Calculated properties

SnSiO4 [Cmmm], (010) surface, 9.8 Å film
functional: PBE+D3(BJ)
electron affinity (EA): 5.71 eV

cinnabar-type HgTe, point defect I_Te, doped at 1 in 12, biaxially strained by +2.25% in the (0001) plane
functional: PBEsol
a-axis lattice constant: 4.613 Å
lattice parameter c: 10.14 Å
⟨d⟩ from the doped site to its 2 NNs: 2.967 Å
relative variation of the volume per atom: 1.610 %

KAgSiO3 [C2/c]
functional: MACE-MPA-0 (machine-learned potential)
E_form: -1.90 eV atom⁻¹

Bi3SbTe6, point defect Va_Te× (site 1 of 6) in a sheet, 20-atom cell, chemical potentials of the pure elements
functional: r2SCAN
remark: doubtful: it includes the strain energy of another functional's geometry
defect formation energy: 1.55 eV

Al2TeSe [R3m, No. 160], point defect Li_i×, calculated in a cell of 28 atoms
functional: r²SCAN+D3(BJ)
remark: doubtful: the moment doesn't fit the electron count, so bands are partly filled on this k-mesh
calculated widest band gap in the vicinity of the Fermi level: 1.211 eV
calculated highest occupied to lowest unoccupied eigenvalue gap: 0.000 eV

Ca4HfSn3O12 [P-1, No. 2]
functional: SevenNet-l3i5+D3(BJ) (machine-learned potential)
bulk modulus K: 158 GPa

anhydrite (CaSO4) [Cmcm, No. 63], point defect Va_S×, calculated in a cell of 36 atoms
functional: r2SCAN
net μ_spin per cell: 6 μ_B
maximum atom-resolved spin moment: 1.292 μ_B

ε-FeSi [P213], (001) surface, 6.6 Å film
functional: PBE
remark: doubtful
work function Φ: 4.59 eV

NbC [P63/mmc, No. 194], (10-10) surface plane, film thickness 9.6 Å
functional: LDA
work function Φ: 3.99 eV
measured: NbC (Fm-3m): work function 4.02 eV (298 K)

Al2TaNbO8 [Cm, No. 8], point defect Ge_Al (site 1 of 2), substitution level 1/6
functional: PBEsol
net μ_spin per cell: 1 μ_B
maximum atom-resolved spin moment: 0.163 μ_B

MgGe2Br6 [P-3m1, No. 164], point defect In_Ge, substitution level 1/8
functional: MACE-MPA-0 (machine-learned potential)
remark: doubtful: it includes the strain energy of another functional's geometry
substitution energy: -0.14 eV

InScSe3 [P63/mmc]
functional: PET-OMat-S (machine-learned potential)
E_form: -0.95 eV atom⁻¹

TiO2 [Pnma, No. 62], (001) surface plane, film thickness 9.1 Å
functional: PBE+rVV10L
calculated E_gap: 2.44 eV
measured: bulk TiO2 (phase not stated): band gap 3.0 eV (bulk)

Sn3GeSi4C8 [R3m, No. 160]
functional: AM05
electron effective mass m*: 0.32 m_e

HfTi2VO8 [P2, No. 3]
functional: r2SCAN
remark: doubtful
electronic DOS in a window of about ±0.4 eV centered on the Fermi energy: 0.224 states/eV per atom
spin polarization P close to the Fermi level: 99.62 %

Cu4Bi3SbS8 [Pm, No. 6]
functional: HSEsol
calculated E_gap: 1.21 eV

S [P3121, No. 152], point defect As_S, doped at 1 in 24, biaxially strained by +1.5% in the (0001) plane
functional: r2SCAN
net μ_spin per cell: 1 μ_B
maximum atom-resolved spin moment: 0.315 μ_B

B2 CoFe [Pm-3m], (110) surface, 10.0 Å film
functional: PBEsol
electronic DOS in a window of about ±0.2 eV centered on the Fermi energy: 0.759 states/eV per atom
spin polarization P close to the Fermi level: -55.23 %
maximum atom-resolved spin moment: 2.797 μ_B

Sc2InAlO6 [R3, No. 146], point defect Ti_Sc (site 1 of 2), substitution level 1/8
functional: PBEsol
a-axis lattice constant: 5.227 Å
lattice parameter c: 13.97 Å
⟨d⟩ from the doped site to its 6 NNs: 2.057 Å
relative variation of the volume per atom: -0.455 %

In, (111)-cut slab, thickness of about 9 Å, with substitution of the outermost In by W
functional: revPBE
work function Φ: 4.17 eV

Ti5CN4 [Immm, No. 71]
functional: SevenNet-0 (machine-learned potential)
E_form: -1.63 eV atom⁻¹

RbBr [P4/mmm, No. 123], point defect Se_Br, doped with 12.5% selenium and biaxially strained by +1% in the (001) plane
functional: WC
net μ_spin per cell: 1 μ_B
maximum atom-resolved spin moment: 0.798 μ_B

Ni2GeSi [P21/m, No. 11]
functional: PBEsol
electronic DOS in a window of about ±0.2 eV centered on the Fermi energy: 0.265 states/eV per atom

TiSiO4 [Pmc21]
functional: SevenNet-l3i5 (machine-learned potential)
remark: without LO-TO splitting
highest Γ-point phonon frequency: 1122 cm^-1

NiPS3 [C2/m, No. 12]
functional: PBE+D3(BJ)
remark: not the ground state
average volume per atom: 17.7 Å³/atom

Ta2Si3C5 [Cm, No. 8]
functional: PBE
remark: doubtful
electronic DOS in a window of about ±0.4 eV centered on the Fermi energy: 0.222 states/eV per atom

TiV2Fe3 [P-3m1, No. 164]
functional: PBEsol
average volume per atom: 11.7 Å³/atom

PtNiSi [F-43m, No. 216]
functional: PET-OMat-S (machine-learned potential)
remark: without LO-TO splitting
highest Γ-point phonon frequency: 355 cm^-1

TiMoCo2Si2 [Pmc21]
functional: PBEsol
a-axis lattice constant: 3.589 Å
b lattice parameter: 6.866 Å
lattice parameter c: 6.030 Å
density: 7.104 g/cm3
mean nearest-neighbour (NN) spacing: 2.345 Å
shortest interatomic contact: 2.231 Å

diamond cubic Si [Fd-3m]
functional: PBEsol
average volume per atom: 20.1 Å³/atom
measured: volume 20.02 Å³/atom (diffraction)

TiNb3C2N2 [P-6m2, No. 187]
functional: WC
electronic DOS in a window of about ±0.2 eV centered on the Fermi energy: 0.431 states/eV per atom

Au2In3Sn [R3m, No. 160], (11-20) surface plane, film thickness 4.6 Å
functional: PBE
surface energy γ: 0.58 J/m^2